Calculations on N$_{2}$SeS$_{2}$O$_{2}$ (C2/c) (P = 0.5 GPa) with HSE06+D3(BJ) yield a calculated VBM–CBM gap of 2.41 eV.
In the lab, ZrB2 (P6/mmm) shows a volume of 10.18 Å³/atom (diffraction). With HSE06, we obtain for AlB2-type zirconium diboride a volume of 10.2 Å³ per atom.
With PET-OMAD-S (machine-learned potential), we obtain for InAl$_{3}$N$_{3}$Sb (Pm) a lowest ω$_{opt}$(Γ) (< 0 if imaginary) of 97.18 cm⁻¹.
Calculations on CaCoPtO6 (P312) with r²SCAN+rVV10 yield a volume of 11.9 Å³ per atom.
With HSE06, we obtain for BaRh$_{2}$Sn$_{2}$ (I4/mmm) a volume of 24.1 Å³ per atom.
With SG4, we obtain for InAlPSb (P$\bar{4}$m2) a G$_{H}$ of 27.54 GPa, a modulus of elasticity (Hill average) of 71.75 GPa, an elastic constant C$_{11}$ of 102.2 GPa, an elastic constant C$_{12}$ of 34.05 GPa, an elastic constant C$_{13}$ of 47.44 GPa and an elastic constant C$_{33}$ of 83.89 GPa.
Calculations on ScPtCoIn (F$\bar{4}$3m) with PET-OMat-S (machine-learned potential) yield a G$_{H}$ of 41.68 GPa, a modulus of elasticity (Hill average) of 113.1 GPa, an elastic constant C$_{11}$ of 153.0 GPa, an elastic constant C$_{12}$ of 120.6 GPa, an elastic constant C$_{44}$ of 76.86 GPa and a VRH Poisson's ratio of 0.357.
With PBEsol, we obtain for Zr$_{2}$FeAl$_{3}$ (R$\bar{3}$m) an electronic DOS in a window of about ±0.4 eV centered on the Fermi energy of 0.951 states/eV per atom, a spin polarisation near the Fermi level of -8.64 % and a max. atomic spin moment m$_{s}$ of 1.750 μ_B.